DFT results

- monoclinic C2 N4 O4 Se3 (space group C2/c): optPBE-vdW (remark: doubtful: it includes the strain energy of another functional's geometry) formation enthalpy 0.3 eV per atom
- Ag7Al (space group I4/mmm): r²SCAN electronic DOS in a window of about ±0.2 eV centered on the Fermi energy 0.272 states/eV per atom
- orthorhombic Ba1 Sb2 Ti1 (space group Cmcm): LDA (remark: doubtful: it includes the strain energy of another functional's geometry) formation enthalpy -0.6 eV per atom
- hexagonal N1 Zr1 (space group P-62m): MACE-MPA-0 (machine-learned potential) cell volume per atom 13 Å^3/atom [observed: N1 Zr1 (Fm-3m): volume 11.99 Å³/atom (diffraction)]